When GaB<sub>2</sub>Sb<sub>3</sub> (Cc) is calculated with PBEsol+D3(BJ) (remark: doubtful: it includes the strain energy of another functional's geometry), the heat of formation is 0.28 eV/atom. When Ta<sub>2</sub>ZrC<sub>3</sub> (P-3m1) (+2.4% uniaxial strain along [0001], other dimensions held) is calculated with PBEsol (remark: without LO-TO splitting), the ω<sub>max</sub>(Γ) is 640 cm-1. We ran PBE on Lu2ScAlO6 (R-3) (R-3 order with 36% unlike pairs) (remark: doubtful: it includes the strain energy of another functional's geometry) and found that its heat of formation is -3.27 eV/atom. When CrB-type HfAl (Cmcm) is calculated with PBE, the cell volume per atom is 19.0 Å^3/atom. We ran LDA on Pb<sub>2</sub>ZrTiO<sub>6</sub> (PZT 50/50) (R3m) (+1.6% biaxial strain in the (0001) plane) (remark: doubtful) and found that its effective mass of electrons is 1.37 mₑ. We ran LDA on Nb (Im-3m) and found that its cell volume per atom is 17.2 Å^3/atom. Experiment gives it a volume of 17.98 Å³/atom (diffraction). When Al<sub>8</sub>CoY<sub>2</sub> (P4/mmm) (at 10 GPa) is calculated with WC, the density of electronic states g(E) within roughly 0.4 eV on either side of the Fermi level is 0.298 states/eV per atom. We ran PET-OMAD-S (machine-learned potential) on SrHg (Pm-3m) and found that its heat of formation is -0.58 eV/atom. We ran PBE on MoK<sub>2</sub>Cl<sub>3</sub>Br<sub>3</sub> (R3m) (-1.5% uniaxial strain along [0001]) and found that its density of electronic states g(E) within roughly 0.2 eV on either side of the Fermi level is 0.614 states/eV per atom, its spin polarization ratio near the Fermi energy is 100 %, its largest single-site spin moment (m<sub>max</sub>) is 1.630 Bohr magnetons, its strain energy E<sub>s</sub> is 0.545 meV per atom and its uniaxial tensile stress (negative in compression) is -0.277 GPa. We ran GFN1-xTB (tight binding) on ordered Si<sub>0.125</sub>Ge<sub>0.875</sub> (P3m1) (remark: doubtful: the gap is so narrow that the bands may be crossed or inverted) and found that its calculated minimum direct band gap is 0.099 eV. When BN (boron nitride) (P-6m2) is calculated with rev-vdW-DF2, the elastic constant C<sub>33</sub> is 37.47 GPa and the elastic constant C<sub>44</sub> is 6.00 GPa. We ran r2SCAN+D3(BJ) on PtNbS<sub>4</sub> (P2/m) and found that its calculated density is 5.858 g/cm^3, its average nearest-neighbor distance is 2.420 angstrom, its lattice parameter a is 5.614 angstrom, its lattice constant b is 3.509 angstrom, its c-axis length is 5.989 angstrom and its interaxial angle β in the conventional cell is 90.58 degrees. When MoCoBa<sub>2</sub>O<sub>6</sub> (Fm-3m) is calculated with WC, the calculated bandgap is 0.00 eV. When Pd (palladium) (Im-3m) is calculated with GFN1-xTB (tight binding), the structural energy difference relative to the I4/mmm form is 2.23 meV per atom. When Zn<sub>8</sub>S<sub>2</sub>Se<sub>3</sub>Te<sub>3</sub> (Pm) is calculated with PBE, the effective mass of electrons is 0.10 mₑ. We ran MACE-MPA-0 (machine-learned potential) on GaP (gallium(III) phosphide) (+1.2% biaxial strain in the (001) plane) and found that its cell volume per atom is 21.1 Å^3/atom. In experiments on unstrained GaP (F-43m), the volume is 20.24 Å³/atom (diffraction). We ran HSEsol on Se (Pbam) and found that its calculated bandgap is 0.00 eV. Experiment gives Se (grey selenium) a band gap of 1.8 eV (300 K). We ran r²SCAN on MgAg2VF7 (Imma) and found that its largest single-site spin moment (m<sub>max</sub>) is 1.860 Bohr magnetons. When ordered Sn<sub>0.875</sub>Si<sub>0.125</sub> (P3m1) (+1.5% biaxial strain in the (10-10) plane) is calculated with PBE0, the calculated bandgap is 0.29 eV. When SrGe2 (P-3m1) is calculated with PBEsol, the lowest Γ-point phonon frequency excluding acoustic modes (imaginary reported as negative) is 121.6 cm-1. When 4H-silicon carbide (P6<sub>3</sub>mc) is calculated with LDA, the harmonic mean of the directional hole effective masses is 0.639 mₑ. Experiment gives it a hole mass of 1 m_e (4H, 300 K). When ordered Al<sub>1.5</sub>Ga<sub>0.5</sub>O<sub>3</sub> (Cm) (+1.5% biaxial strain in the (010) plane) is calculated with PBE, the lattice parameter a is 12.28 angstrom, the lattice constant b is 2.962 angstrom, the c-axis length is 5.806 angstrom, the calculated density is 3.994 g/cm^3, the average nearest-neighbor distance is 1.822 angstrom and the minimum distance from O to its nearest neighbors is 1.776 angstrom. When Mg2CuZnO4 (P4mm) is calculated with SevenNet-l3i5 (machine-learned potential), the lowest Γ-point phonon frequency excluding acoustic modes (imaginary reported as negative) is 111.7 cm-1. When SnGeTi2O8 (P3, trigonal) (at p = 3 GPa) is calculated with PBEsol, the cell volume per atom is 19.2 Å^3/atom.